* orthorhombic GaSc2B2 (Cmmm): r2SCAN cell volume per atom 13.3 Å3/atom
* monoclinic HgCsSI (P21/m): r²SCAN+rVV10 enthalpy of formation -0.92 eV per atom
* monoclinic Sn2ZnSiO5 (P21): r²SCAN+rVV10 cell volume per atom 15.2 Å3/atom
* tetragonal SnRu2Co2Sc2Sb (P4mm): r2SCAN enthalpy of formation -0.50 eV per atom
* monoclinic Be3(BO3)(CO3)(OH) (P21): HSE06 enthalpy of formation -2.26 eV per atom
* WCoB (Pnma), (013) surface, no spin: r2SCAN surface energy σ 3.72 J/m^2
* orthorhombic TiCa2F6 (Immm): r²SCAN+U (remark: the magnetic order is undecided) net magnetic moment μ 0.22 Bohr magnetons per atom
* tetragonal OsMn2Tc (P4/mmm): r2SCAN cell volume per atom 13.6 Å3/atom
* triclinic TaPdBO6 (P-1): r2SCAN enthalpy of formation -2.06 eV per atom
* monoclinic ScMg3N3 (P2/m): r2SCAN cell volume per atom 13.0 Å3/atom
* (130) orthorhombic Cr2NbC2 surface (Cmcm): r2SCAN surface energy σ 1.85 J/m^2
* InSb (indium antimonide): r²SCAN+rVV10 modulus of rigidity 22 GPa, elastic modulus (E) 58 GPa; vs expt.: shear modulus 22.1 GPa (isotropic average of measured elastic constants), Young's modulus 61.9 GPa (zincblende, isotropic polycrystal average)
* orthorhombic AlNb3C (Cmcm): r2SCAN enthalpy of formation -0.52 eV per atom
* orthorhombic Sc2Mn2S5 (C2221): r²SCAN+rVV10 largest atom-resolved magnetic moment 4.29 μ_B, magnetization 0.00 T, ferromagnetic stabilization energy relative to the lowest competing magnetic order -55 meV per magnetic atom
* monoclinic Au2Se4S2O6 (C2/m), no spin: r²SCAN+rVV10 enthalpy of formation -0.66 eV per atom
* orthorhombic Sn5Cr3Y2 (Amm2): r2SCAN (remark: the magnetic order is undecided) net magnetic moment μ 0.36 Bohr magnetons per atom
* Zn3NiO4 (Cm): r²SCAN+U density ρ 5.65 g/cc, formation energy with respect to competing phases 84 meV per atom
* orthorhombic Mn2CoZnMgLiO8 (P212121): r²SCAN+U enthalpy of formation -2.03 eV per atom
* rhombohedral Sr3(AsO4)2 (strontium arsenate) (R-3m): diffusion Monte Carlo on cohesion (with LDA's fixed nodes, against r²SCAN+rVV10) change in cohesive energy on going from DFT to diffusion QMC -0.12 eV per atom
* La4NiSb5 (P4/nmm): r²SCAN+rVV10 net magnetic moment μ 0.00 Bohr magnetons per atom
* triclinic Li2C2O4·8H2O (P-1): r²SCAN+rVV10 modulus of rigidity 16 GPa, elastic modulus (E) 40 GPa
* tetragonal Ga3CoV4 (P-4m2): r2SCAN (remark: the magnetic order is undecided) net magnetic moment μ 0.14 Bohr magnetons per atom
* VCuSi2 (I4/mmm): r2SCAN enthalpy of formation -0.14 eV per atom
* Y2ZrN2S2 (Pnma): r²SCAN+rVV10 enthalpy of formation -2.18 eV per atom